| Formula | Space group | Case | measured | Functional | Volume [Å³/atom] |
|---|---|---|---|---|---|
| chalcopyrite ZnGeAs2 | I-42d | - | volume = 22.40 Å³/atom (diffraction) | PBEsol | 22.4 |
| trigonal Ta2NbSiC4 | P3m1 | - | - | r2SCAN | 13.2 |
| rhombohedral In2Al5Sb4As3 | R3m | - | - | MACE-MPA-0 (machine-learned potential) | 28.7 |
| Al2NP | R3m | at 10 GPa | - | revTPSS | 13.9 |
| Ba2GeSe4 | Ama2 | -1.6% biaxial strain in the (001) plane | unstrained Ba2GeSe4 (P21/m): volume = 30.72 Å³/atom (diffraction) | PET-OMAD-S (machine-learned potential) | 30.8 |
| trigonal BaLaPd2As2 | P-3m1 | - | - | PET-OMat-S (machine-learned potential) | 24.8 |
| tetragonal Pt2AgAu5 | I4/mmm | - | - | LDA | 16.1 |
| monoclinic HgIn2Te3Se | Cm | - | - | HSE12 | 34.4 |
| rhombohedral Pb4GeSe2Te3 | R3m | - | - | LDA | 28.8 |
| InAl2B2N5 | Imm2 | -1.5% uniaxial strain along [001] | - | r2SCAN | 9.2 |
| hexagonal CaAg5 | P6/mmm | - | - | PBEsol | 20.1 |
| tetragonal ordered In0.4Ga0.4Al0.2P | I-4m2 | - | - | HISS | 22.0 |
| Y6In3PN2 | C2/m | - | - | PET-OMat-S (machine-learned potential) | 22.9 |
| tetragonal LuCo2Ge2 | I4/mmm | +3% uniaxial strain parallel to [001] | - | MACE-MPA-0 (machine-learned potential) | 15.6 |
| orthorhombic In3B2As5 | Imm2 | - | - | r2SCAN+rVV10 | 21.4 |
| orthorhombic PdO2F | C222_1 | - | - | MS-PBEl | 12.0 |
| tetragonal Ga2CS | I-42d | - | - | LDA | 15.7 |
| orthorhombic Zr2TiPd3Zn6 | Imm2 | - | - | r2SCAN+D3(BJ) | 15.2 |
| CuO | F-43m | +1.2% uniaxial strain along [110] | unstrained CuO (C2/c): volume = 10.13 Å³/atom (diffraction) | HSE06 | 11.2 |
| tetragonal ordered In0.4Al0.6P | I-4m2 | external pressure of 1 GPa | - | PBEsol | 22.0 |
| rhombohedral LaAuO2 | R-3m | external pressure of 12 GPa | - | PBEsol | 17.2 |
| cubic CaCu4Tl | F-43m | - | - | PBEsol+D3(BJ) | 14.7 |
| Ta3AlC2 | P63/mmc | +1% uniaxial strain along [0001] | unstrained Ta3AlC2 (P63/mmc): volume = 13.18 Å³/atom (293 K, diffraction) | r2SCAN | 13.3 |
| cubic ordered Mg0.75Zn0.25O | P-43m | external pressure of 4 GPa | - | r2SCAN | 11.5 |